DFT results

Formula & Symmetry & Case & Functional & Remark & Atomic volume [Å^3/atom] & measured \\
\hline
HgBe3S2Se2 & Pmm2 & +0.8% biaxial strain in the (001) plane & SCAN+rVV10 & - & 18.2 & - \\
Sn3Si7 & I-4m2 & -1.5% biaxial strain in the (001) plane & GFN1-xTB (tight binding) & - & 24.6 & - \\
FeB-type HfSi & Pnma & +0.5% biaxial strain in the (100) plane & PBEsol & - & 16.8 & unstrained HfSi (Pnma): volume 16.97 Å³/atom (diffraction) \\
SrLa$_2$S$_2$F$_4$ & I4/mmm & (001) biaxial strain, ε = -0.5% & PET-MAD-S 1.6 (machine-learned potential) & - & 18.0 & - \\
B$_5$Bi$_2$As$_2$Sb & R3m & - & r2SCAN+SOC & - & 17.2 & - \\
ordered CdS$_{0.2}$Te$_{0.8}$ & I$\bar{4}$ & - & AM05 & - & 32.1 & - \\
In3AlP4 & Amm2 & - & LDA & - & 23.5 & - \\
Y2CoGe & Amm2 & - & PET-OMat-S (machine-learned potential) & - & 21.5 & - \\
ScInGaN$_3$ & P3m1 & at 3 GPa & r2SCAN & - & 11.0 & - \\
SrCaSn$_2$Te$_4$ & P2/m & - & HSE06 & - & 34.0 & - \\
CdZn$_5$S$_5$Se & P3m1 & - & PBEsol & - & 20.6 & - \\
Na$_2$AgPoF & P4/mmm & - & LDA & - & 19.4 & - \\
Co$_2$Sn$_2$Si & P$\bar{3}$m1 & - & LDA & - & 16.6 & - \\
CaNi$_4$O$_8$ & R$\bar{3}$m & (0001) biaxial strain, ε = +1% & PBEsol & - & 11.8 & - \\
RuNiSi$_2$ & Cm & - & r2SCAN & - & 12.0 & - \\
HfSi$_2$C$_3$ & P3m1 & - & WC & - & 12.1 & - \\
Cd$_4$ZnS$_3$Se$_2$ & Imm2 & - & PET-OMat-S+D3(BJ) (machine-learned potential) & - & 25.2 & - \\
Ge$_3$Pb$_3$C$_2$ & Pmm2 & - & LDA & - & 20.5 & - \\
Mg$_2$Zn$_2$STe$_3$ & Pm & - & PBEsol & - & 27.9 & - \\
SrHfCu$_4$Al$_2$ & P$\bar{6}$m2 & - & SOGGA11 & - & 19.5 & - \\
B$_2$CO & I$\bar{4}$2d & - & r2SCAN & - & 6.4 & - \\
Li3GaI4 & I4/mmm & - & PET-OMat-S (machine-learned potential) & - & 30.2 & - \\
LiLa2RuO6 & C2/m & - & SevenNet-l3i5 (machine-learned potential) & not the ground state & 12.6 & LiLa2RuO6 (P21/c): volume 12.20 Å³/atom (diffraction) \\
CdHgZn$_4$Te$_6$ & P3m1 & - & PBEsol & - & 30.0 & - \\